First-principles data

[HSE06] Au (R-3m): calculated band gap = 0.00 eV; vs measured: Au (Fm-3m): band gap = 0 eV (a metal, no gap)
[r²SCAN+rVV10] CaYPt2 (Amm2) (remark: doubtful: it includes the strain energy of another functional's geometry): formation energy per atom = -1.14 eV atom⁻¹
[PBEsol+DMFT] Ti4CN2 (I4/mmm), using the Hf4CN2 cell parameters: calculated band gap = 0.00 eV
[vdW-DF-cx] CaSnO3 (C2/m) (remark: doubtful: it includes the strain energy of another functional's geometry): formation energy per atom = -2.37 eV atom⁻¹
[r2SCAN] HgCdC4N4S4 (I-4), +3% uniaxial strain along [100], other dimensions held: static k value = 6.6
[r²SCAN-L] Sc6Sn2C (P-3m1), using the Sc6Sn2O cell parameters: near-Fermi-level density of states (DOS, window half-width ≈ 0.2 eV) = 1.219 states/eV per atom
[HSE06] LuInOSe2 (P4/nmm) (remark: doubtful): m_h* (harmonic average over directions) = 0.746 mₑ
[r2SCAN] Fr2CuAgTiS4 (C222), +2% uniaxial strain along [010] (remark: without LO-TO splitting): highest phonon wavenumber at q = 0 (without LO–TO splitting) = 418 cm⁻¹
[PET-OMat-S (machine-learned potential)] Hf2GaN (P63/mmc), under uniaxial strain of +1% in the [1-100] direction (remark: without LO-TO splitting): highest phonon wavenumber at q = 0 (without LO–TO splitting) = 533 cm⁻¹
[PBEsol] YSc3S8 (P1): calculated band gap = 1.34 eV
[HISS] Mg2ZnCd3Se3Te3 (Cm): calculated E_g^dir = 1.874 eV
[PBEsol] ordered Mg0.5Zn0.5ThN2 (Pmm2): formation energy per atom = -1.12 eV atom⁻¹
[r2SCAN] Te3SeO8 (C2), 8 GPa (remark: without LO-TO splitting): highest phonon wavenumber at q = 0 (without LO–TO splitting) = 819 cm⁻¹
[PET-OMat-S (machine-learned potential)] NbV5 (Cmmm): VRH shear modulus G = 13.45 GPa, isotropic Young's modulus in the Voigt–Reuss–Hill (VRH) scheme = 39.26 GPa, Poisson's ratio from the Hill-averaged bulk and shear moduli = 0.460, polycrystalline longitudinal sound velocity = 5.178 km/s, shear sound speed (polycrystalline) = 1.416 km/s, Debye temperature from elastic constants = 197.9 K
[PBEsol+DMFT] V3S2 (I4/mmm): largest long-lived d-shell local moment in the paramagnetic state = 0.208 μB, instantaneous d-shell moment (maximum over sites) = 1.852 μB, ratio of the quasiparticle effective mass to the band mass = 1.271
[LDA] B3 MgSe: V/N = 25.3 Å^3/atom
[PBEsol] ordered Ga0.5Al0.5As0.5Sb0.5 (P3m1) (remark: without LO-TO splitting): highest phonon wavenumber at q = 0 (without LO–TO splitting) = 323 cm⁻¹
[r²SCAN+SOC] YHfTiIr2 (F222): near-Fermi-level density of states (DOS, window half-width ≈ 0.4 eV) = 0.782 states/eV per atom, energy of mixing ΔE_mix (reference states: YTi2Ir2 and YHf2Ir2, both in space group I4/mmm) = 22.22 meV/atom
[LDA] PbCd4Se5 (I-4) (remark: doubtful: it includes the strain energy of another functional's geometry): formation energy per atom = -0.44 eV atom⁻¹
[PBEsol] Ta3GaB3 (Imm2) (remark: doubtful: the cell and its end members may not have kept one structure): energy of mixing ΔE_mix (reference states: Ta3B4 and Ta3Ga4, both in space group Immm) = 174.7 meV/atom
[HSE06] Rh2CdHg3 (Cmmm), -3% uniaxial strain along [010]: calculated band gap = 0.00 eV
[r2SCAN] W2MoC3 (Cm): electron-phonon resistivity at 300 K = 11.1 μΩ cm
[optB88-vdW] MoTeS4 (P2/m), ε_biax = +3% in the (100) plane: near-Fermi-level density of states (DOS, window half-width ≈ 0.2 eV) = 0.319 states/eV per atom, degree of spin polarisation around E_F = 54.44 %, maximum spin magnetic moment on a single atom = 1.705 μB
[HSE06] Cu3Al (I4/mmm): V/N = 12.5 Å^3/atom